Experiment gives unstrained PdSi (Pnma) a volume of 14.65 Å³/atom (diffraction). Calculations on orthorhombic PdSi (uniaxial strain ε = -2.4% along [001]) with r²SCAN yield an average volume per atom of 15 Å3/atom.
With mBEEF, we obtain for HfPdCuIn (F-43m, No. 216) an average volume per atom of 17 Å3/atom.
Calculations on TiNb2 (Fd-3m, No. 227) with GGA-PBEsol yield an average volume per atom of 18 Å3/atom.
Calculations on FeRh3Al2 (P4/mmm, No. 123) (uniaxial strain ε = +3% along [100]) with GGA-PBEsol yield an average volume per atom of 13 Å3/atom.